Relaxed structures from a DFT study of H on Se's site in As2Se3 (P21/c)

They can include metastable forms and reference structures, such as a clean host or a free molecule. Learned potentials proposed many of the starting structures, and made any amorphous part.

A periodic cell (As24HSe35, charge -3), relaxed in r2SCAN+rVV10 with forces of up to 0.22 eV/Å left:
60
Lattice="0 9.9959 0 0.1042 0 12.0943 12.9675 0 0.0064" pbc="T T T"
As 3.822 6.781 0.05
As 7.996 6.786 0.114
As 12.273 6.661 0.215
Se 0.139 8.635 1.307
Se 4.273 8.744 1.317
Se 8.602 8.788 1.262
Se 1.92 1.964 1.491
Se 6.286 1.952 1.52
Se 10.614 2.022 1.543
Se 2.334 5.635 1.634
Se 6.429 5.825 1.757
Se 10.751 5.835 1.907
As 1.5 7.491 2.92
As 5.973 7.896 2.903
As 10.066 7.906 3.043
As 4.877 3.011 3.21
As 0.558 3.103 3.157
As 9.22 3.084 3.248
H 0.383 6.566 3.427
Se 4.219 0.911 4.232
Se 8.691 0.939 4.268
Se 12.936 0.984 4.28
Se 8.705 6.965 4.644
Se 4.567 6.97 4.657
Se 2.134 3.885 4.807
Se 6.418 3.799 4.903
Se 10.778 3.927 4.902
As 7.12 1.73 5.942
As 2.698 1.816 5.928
As 11.434 1.857 5.975
As 1.281 8.444 6.102
As 11.741 8.46 6.121
As 6.007 8.241 6.21
Se 1.899 6.279 7.206
Se 6.673 6.262 7.331
Se 11.124 6.35 7.34
Se 4.164 2.99 7.522
Se 8.477 2.993 7.543
Se 12.828 3.104 7.567
Se 4.322 9.088 7.802
Se 8.61 9.434 7.872
Se 13.02 9.44 7.884
As 3.623 6.946 8.734
As 8.259 7.338 8.862
As 12.58 6.687 9.126
As 7.218 1.742 9.231
As 2.799 1.917 9.238
As 11.388 2.087 9.262
Se 2.209 4.025 10.253
Se 6.567 3.965 10.272
Se 10.806 4.176 10.34
Se 2.393 7.955 10.595
Se 11.091 7.905 10.715
Se 6.694 8.03 10.666
Se 4.341 1.103 10.91
Se 8.812 1.106 10.912
Se 12.92 1.19 10.936
As 5.039 3.168 11.943
As 0.676 3.221 11.977
As 9.282 3.189 12.019

A periodic cell (As24HSe35, charge -2, atomic moments summing to 0.5 μB), relaxed in r2SCAN+rVV10 with forces of up to 0.19 eV/Å left:
60
Lattice="0 9.9959 0 0.1042 0 12.0943 12.9675 0 0.0064" pbc="T T T"
As 3.836 6.751 0.029
As 12.308 6.712 0.179
As 7.981 6.806 0.179
Se 0.244 8.646 1.273
Se 4.226 8.746 1.287
Se 8.581 8.824 1.327
Se 1.962 1.99 1.463
Se 6.341 1.96 1.491
Se 10.662 2.089 1.523
Se 2.349 5.619 1.628
Se 6.463 5.858 1.865
Se 10.808 5.922 1.917
As 1.556 7.486 2.916
As 5.859 7.934 2.913
As 10.298 8.078 2.878
As 4.916 2.979 3.198
As 0.61 3.127 3.151
As 9.282 3.126 3.254
H 0.385 6.568 3.374
Se 4.288 0.866 4.2
Se 8.746 0.969 4.235
Se 12.952 0.975 4.221
Se 4.541 6.931 4.673
Se 9.158 7.166 4.748
Se 2.196 3.821 4.814
Se 6.446 3.776 4.899
Se 10.853 3.918 4.906
As 2.743 1.721 5.896
As 7.165 1.715 5.924
As 11.48 1.801 5.941
As 0.758 8.362 6.03
As 5.978 8.21 6.212
As 10.977 8.291 6.206
Se 1.733 6.327 7.102
Se 6.678 6.235 7.337
Se 4.189 2.913 7.5
Se 8.52 2.96 7.535
Se 10.89 6.23 7.465
Se 12.902 3.011 7.556
Se 4.309 9.044 7.775
Se 8.607 9.357 7.955
Se 12.926 9.227 8.091
As 3.528 6.919 8.618
As 8.214 7.261 8.941
As 12.462 6.952 9.12
As 7.229 1.783 9.244
As 2.814 1.9 9.243
As 11.444 2.034 9.255
Se 2.266 4.041 10.215
Se 6.584 3.986 10.258
Se 10.853 4.154 10.282
Se 2.448 7.942 10.559
Se 6.67 8.043 10.744
Se 11.027 8.039 10.808
Se 4.388 1.114 10.906
Se 8.836 1.169 10.939
Se 12.973 1.216 10.959
As 5.065 3.179 11.943
As 0.731 3.264 11.956
As 9.329 3.258 11.998
